DFT results

* CuAu-type CuInS<sub>2</sub>, -1% biaxial strain parallel to (001): DFT-LDA mean atomic volume 20.2 Å^3/atom; vs expt.: unstrained CuInS2 (I-42d): volume 21.04 Å³/atom (diffraction)
* Ni2CuAl3 (Cmmm), at 20 GPa: r²SCAN mean atomic volume 10.9 Å^3/atom
* trigonal As2 Mo1 V1 (P-3m1, #164): MACE-MPA-0 (machine-learned potential) mean atomic volume 15.6 Å^3/atom
* monoclinic Hf1 Pt1 S3 Se1 (Cm, #8): HSE06+D3(BJ) mean atomic volume 20.1 Å^3/atom
* Mg2Cd3ZnO6 (C2): PBEsol0 mean atomic volume 16.6 Å^3/atom
* monoclinic Cd3 Co1 Ni2 Pt6 (C2/m, #12): GAM mean atomic volume 16.0 Å^3/atom
* hexagonal Mo1 Pd5 (P-62m, #189): OFR2 mean atomic volume 14.6 Å^3/atom
* PbVAsO6 (P312): r2SCAN+rVV10 mean atomic volume 12.6 Å^3/atom
* tetragonal As6 Hf4 Pb1 Sn1 (I-42m, #121): r²SCAN mean atomic volume 20.5 Å^3/atom
* tetragonal Co1 Hf1 Pd1 Si2 (I-4m2, #119): PET-OMat-S (machine-learned potential) mean atomic volume 14.6 Å^3/atom
* orthorhombic O3 Pt1 Sr1 (Imma, #74): MACE-MPA-0 (machine-learned potential) mean atomic volume 13.1 Å^3/atom
* orthorhombic ordered EuCo<sub>2</sub>As<sub>0.5</sub>P<sub>1.5</sub> (Amm2, #38): GGA-PBEsol mean atomic volume 14.5 Å^3/atom